{"formula": "CsCl-type ScAl", "case": "substitutional Au impurity at the Al site, 1/16 substitution", "xc": "r2SCAN+SOC", "remark": "doubtful: it includes the strain energy of another functional's geometry", "substitution energy [eV]": -0.52}
{"formula": "YCo2Ge2 (100) surface", "sg": "I4/mmm", "case": "t_film = 5.9 Å", "xc": "r²SCAN", "density of states within about 0.2 eV of the Fermi level [states/eV per atom]": 0.796}
{"formula": "K2NiF4-type Ba2RuO4", "sg": "I4/mmm", "xc": "PBE", "net magnetic moment [μB per atom]": 0.22}
{"formula": "Sc4InAlN6", "sg": "C2/m", "xc": "MACE-MPA-0+D3(BJ) (machine-learned potential)", "volume [Å³ per atom]": 10.9}
{"formula": "C54-TiSi2 (001) surface", "case": "t_film = 10.6 Å", "xc": "PBEsol", "density of states within about 0.2 eV of the Fermi level [states/eV per atom]": 0.558}
{"formula": "Ge2HfN4", "sg": "Cc", "case": "substitutional O impurity at the N site (site 4 of 4), 1/16 substitution", "xc": "revPBE", "remark": "doubtful: it includes the strain energy of another functional's geometry", "substitution energy [eV]": -1.40}
{"formula": "Ga4TeSe3", "sg": "P3m1", "case": "P substituting for Se (site 2 of 3), 1 in 12", "xc": "RPBE+D3", "remark": "doubtful: the moment doesn't fit the electron count, so bands are partly filled on this k-mesh", "calculated widest gap near the Fermi level [eV]": 0.405, "calculated gap between filled and empty levels [eV]": 0.000}
{"formula": "RuCoPtNi", "sg": "P4mm", "xc": "LDA", "density of states within about 0.4 eV of the Fermi level [states/eV per atom]": 1.352, "spin polarisation near the Fermi level [%]": -9.82, "largest spin moment on one atom [μB]": 0.804}
{"formula": "MoAl5", "sg": "P6322", "xc": "PBEsol", "lattice constant a [Å]": 4.884, "lattice constant c [Å]": 8.830, "density [g/cm³]": 4.203, "mean distance to the nearest neighbour [Å]": 2.739, "shortest distance between two atoms [Å]": 2.735, "expt.": "a = 4.912, c = 8.86 Å (diffraction); MoAl5 (phase not stated): density = 3.981 g/cm³ (X-ray)"}
{"formula": "InGaS3 (10-10) surface", "sg": "R32", "case": "t_film = 7.4 Å", "xc": "PET-MAD-S 1.6 (machine-learned potential)", "surface energy [J/m²]": 0.04}
{"formula": "PbBi2Se4", "sg": "R-3m", "xc": "rev-vdW-DF2", "volume [Å³ per atom]": 29.1}
{"formula": "chalcopyrite ZnGeP2", "case": "substitutional As impurity at the P site, 1/16 substitution", "xc": "PBE", "remark": "doubtful: it includes the strain energy of another functional's geometry", "substitution energy [eV]": 0.18}
{"formula": "Co4SiGe3", "sg": "R3", "xc": "PBE", "density [g/cm³]": 8.296, "mean distance to the nearest neighbour [Å]": 2.349, "lattice constant a [Å]": 6.505, "lattice constant c [Å]": 7.894, "mean distance from Si to its 13 nearest neighbours [Å]": 2.626, "mean distance from Ge to its 13 nearest neighbours [Å]": 2.641}
{"formula": "TiSi", "sg": "Cmmm", "case": "substitutional Nb impurity at the Ti site, 25% Nb substitution", "xc": "PW91", "density of states within about 0.4 eV of the Fermi level [states/eV per atom]": 0.580}
{"formula": "ScInO3", "sg": "R-3", "xc": "RPBE", "remark": "doubtful: it includes the strain energy of another functional's geometry", "formation energy [eV per atom]": -2.32}
{"formula": "YNbO4", "sg": "P21", "xc": "SevenNet-l3i5 (machine-learned potential)", "bulk modulus [GPa]": 139}
{"formula": "MgZnGa4O8", "sg": "F-43m", "xc": "SevenNet-0 (machine-learned potential)", "formation energy [eV per atom]": -1.99}
{"formula": "Al2AsSb (11-20) surface", "sg": "R3m", "case": "t_film = 8.5 Å", "xc": "PBE0@PBE", "calculated smallest direct gap [eV]": 2.572}
{"formula": "Sc2InN3", "sg": "Immm", "case": "substitutional Ge impurity at the N site (site 1 of 2), 1/15 substitution", "xc": "r2SCAN+D3(BJ)", "net spin moment of the cell [μB]": 1, "largest spin moment on one atom [μB]": 0.224}
{"formula": "CdHg3Te4", "sg": "P-43m", "xc": "optB88-vdW", "highest zone-centre vibration of the computed cell [cm⁻¹]": 134.1, "energy of mixing from CdTe and HgTe in the F-43m structure [meV/atom]": 2.840}
{"formula": "Hf2Sn2S7Se", "sg": "Cm", "case": "neutral Se-on-S antisite (site 1 of 5), relative to the pure elements, supercell of 24 atoms", "xc": "MACE-MPA-0 (machine-learned potential)", "formation energy [eV]": 0.29}
{"formula": "pyrochlore Y2Ge2O7", "case": "substitutional Al impurity at the Ge site, 1/8 substitution", "xc": "PBE", "net spin moment of the cell [μB]": 1, "largest spin moment on one atom [μB]": 0.062}
{"formula": "ThCr2Si2-type BaRh2As2", "sg": "I4/mmm", "case": "(101) surface, 11.5 Å film", "xc": "r²SCAN", "surface energy [J/m²]": 0.83}
{"formula": "HfTa3WC5", "sg": "Imm2", "xc": "RPBE", "remark": "doubtful: it includes the strain energy of another functional's geometry", "formation energy [eV per atom]": -0.54}
{"formula": "2H-GaP (10-10) surface", "case": "t_film = 13.2 Å", "xc": "LDA", "ionization potential [eV]": 5.34, "expt.": "GaP (F-43m): ionisation energy = 6 eV (approximate)"}
{"formula": "In3GaSe3S", "sg": "P3m1", "case": "substitutional Si impurity at the Ga site, 1/4 substitution", "xc": "RPBE+D3", "calculated gap between filled and empty levels [eV]": 0.000}
{"formula": "NaLiAu2I2Br4", "sg": "P1", "case": "substitutional Se impurity at the I site (next to 2 Au and 1 Li), 16.7% Se substitution", "xc": "r²SCAN", "lattice constant a [Å]": 6.893, "lattice constant b [Å]": 7.381, "lattice constant c [Å]": 7.477, "mean distance from the doped site to its 3 nearest neighbours [Å]": 2.671, "change in volume per atom [%]": -2.373}
{"formula": "rhombohedral Sb2Se3", "sg": "R-3m", "case": "sheet, 2 layers", "xc": "LDA", "cleavage energy [J/m²]": 0.31}
{"formula": "Ga2Al3P2As3", "sg": "Cm", "xc": "MACE-MPA-0 (machine-learned potential)", "elastic Debye temperature [K]": 380.6}
{"formula": "Fe3MnPtNi (110) surface", "sg": "P4mm", "case": "t_film = 7.2 Å", "xc": "MACE-MPA-0 (machine-learned potential)", "surface energy [J/m²]": 2.27}
{"formula": "ScVSn2 (100) surface", "sg": "Pmn21", "case": "t_film = 4.2 Å", "xc": "r²SCAN", "net magnetic moment [μB per atom]": 0.76}
{"formula": "alpha-Ga2O3 (0001) surface", "case": "t_film = 6.8 Å", "xc": "PBE", "ionization potential [eV]": 7.07}